Calculated properties

Experimentally, MgZnO2 (alloy, P63mc) has a band gap of 4.5 eV (film).
Q: What does r2SCANh give for MgZnO2 [P-4m2]?
A: The computed smallest direct gap is 3.390 eV.

Task: estimate the HSE06 result for Ca2CuO2Br [R-3m].
Answer: computed smallest direct gap 4.297 eV

Experiment gives ZnTe (P63mc) a band gap of 2.3 eV (nanostructure, micro-photoluminescence of single nanowires at room temperature).
Q: What does HSE06 give for hexagonal zinc telluride [P6_3mc, no. 186] (+1.5% isotropic strain within the (10-10) plane)?
A: The computed smallest direct gap is 2.057 eV.

Task: estimate the PBEsol+D3(BJ) result for Al2Cd2Se3Te2 [P-3m1, no. 164].
Answer: computed smallest direct gap 1.007 eV

Q: What does HSE06 give for Ga6NP5 [Pmm2, no. 25]?
A: The computed smallest direct gap is 1.077 eV.

Task: estimate the HISS result for Al2B2PAs3 [Cm].
Answer: computed smallest direct gap 1.505 eV

Task: estimate the r2SCAN+D3(BJ)-ATM result for ZnCdCl4 [P2221].
Answer: computed smallest direct gap 4.095 eV

Task: estimate the M05 result for BeTe2Zn [P3m1, no. 156] (-0.75% isotropic strain within the (0001) plane).
Answer: computed smallest direct gap 3.585 eV

Q: What does HSE06 give for Al4As3Bi [P-43m]?
A: The computed smallest direct gap is 1.002 eV.

Q: What does vdW-DF-cx give for AuCl7PbSn [P1, no. 1]?
A: The computed smallest direct gap is 1.315 eV.

As measured, Ga2S3 (α, monoclinic, Cc) has an optical gap of 3.44 eV.
Task: estimate the RS-DDH result for Ga2S3 (gallium(III) sulfide) [R-3, no. 148].
Answer: computed smallest direct gap 1.531 eV

Task: estimate the HSE06+D3(BJ) result for PoSe4Te [P2/m, no. 10].
Answer: computed smallest direct gap 0.632 eV

Task: estimate the LDA result for O3Sr2Zn [Pnma, no. 62].
Answer: computed smallest direct gap 2.619 eV

In experiments on unstrained ZnAl2Se4 (I-4), the band gap is 3.52 eV (13 K, optical energy gap).
Task: estimate the HISS result for ZnAl2Se4 [P-42m] (-0.75% uniaxial strain along [110]).
Answer: computed smallest direct gap 3.594 eV, energy relative to the unstrained cell 0.408 meV/atom and uniaxial stress, positive in tension -0.738 GPa

Q: What does WC give for AlGaIn2P4 [I-42m, no. 121]?
A: The computed smallest direct gap is 1.238 eV.

Task: estimate the HSE06 result for Ba4Se8SiSn [Pm, no. 6].
Answer: computed smallest direct gap 2.553 eV

Task: estimate the rMGGAC result for In2AlN3 [P3m1].
Answer: computed smallest direct gap 0.933 eV

Q: What does HSE03 give for AsIn4PSb2 [Pmm2, no. 25] (-0.5% isotropic strain within the (001) plane)?
A: The computed smallest direct gap is 0.181 eV.

Q: What does ωB97X give for RbCdIrBr4Cl2 [C2] (+3.6% biaxial strain in the (100) plane, other dimensions held)?
A: The computed smallest direct gap is 8.377 eV.

Q: What does B1WC give for KAlO2 (potassium aluminate) [P6_3/mmc, no. 194]?
A: The computed smallest direct gap is 6.175 eV.

Q: What does GLLB-SC give for Cd2MgN4W [I-42m, no. 121]?
A: The computed smallest direct gap is 3.159 eV.

Q: What does DD-r2SCANH give for AlB2GaN4 [Amm2, no. 38] (-1.5% isotropic strain within the (001) plane)?
A: The computed smallest direct gap is 5.287 eV.

Q: What does TPSS give for F2O6P2Zr [P-3m1, no. 164]?
A: The computed smallest direct gap is 4.407 eV.

Q: What does PBEsol give for H6InRb3 [Fm-3m, no. 225] (lattice parameters set to Rb3RhH6 values)?
A: The computed smallest direct gap is 2.778 eV.